Computed values

* orthorhombic Na$_5$CuO$_5$C (No. 25): HSE06 computed bandgap energy 3.17 eV
* hexagonal U$_2$La$_3$Sb$_4$ (No. 193): r2SCAN+rVV10 formation energy -0.97 eV/atom
* tetragonal ZnCdBa$_2$O$_2$S$_2$ (No. 119): r²SCAN proportion of oxygen p states at the valence band edge 79 %
* tetragonal InPd$_9$ (No. 83): GGA-PBE formation energy -0.19 eV/atom [expt.: Pd0.9In0.1 (alloy, Fm-3m): formation enthalpy -22.61 kJ/mol (320 K, liquid-tin solution calorimetry)]
* La2MgNiO6 (R-3): PBE+U formation energy -2.68 eV/atom
* orthorhombic MnLi$_2$Se$_2$ (No. 43): r2SCAN+rVV10 max. AM spin splitting 0.18 eV, average altermagnetic spin splitting 0.029 eV, altermagnetic (AM) stabilisation energy ΔE = min(E$_{non}$-AM) − min(E$_{AM}$) 22.4 meV per magnetic atom
* orthorhombic ZnMgS$_2$ (No. 33): r²SCAN magnetization M 0.00 μB per atom
* cubic NpCrBa$_2$O$_6$ (No. 225): r2SCAN+U computed bandgap energy 0.63 eV
* tetragonal V$_2$TiSb (No. 131): GGA-PBE formation energy -0.23 eV/atom
* hexagonal Zr$_2$B$_2$P (No. 187): r²SCAN modulus of rigidity 147 GPa, elastic modulus 351 GPa
* rhombohedral TiZnF$_6$ (No. 148), no spin: r²SCAN volume 13.0 Å³ per atom
* rhombohedral TaBiK$_2$O$_6$ (No. 166): HSE06 computed bandgap energy 1.12 eV
* tetragonal Tl$_2$TeBr$_6$ (No. 87): rev-vdW-DF2 volume 32.9 Å³ per atom [expt.: Tl2TeBr6 (P4/mnc): volume 33.10 Å³/atom (diffraction)]
* rhombohedral Y$_2$Rb$_3$Cs$_3$F$_{12}$ (No. 146): r²SCAN volume 24.4 Å³ per atom
* Mn2NbSn (F-43m): r²SCAN magnetization M 1.39 μB per atom
* tetragonal GaLiS$_2$ (No. 122): G₀W₀@r2SCAN computed direct–fundamental quasiparticle gap difference (G₀W₀, electron–hole interaction neglected) 0.00 eV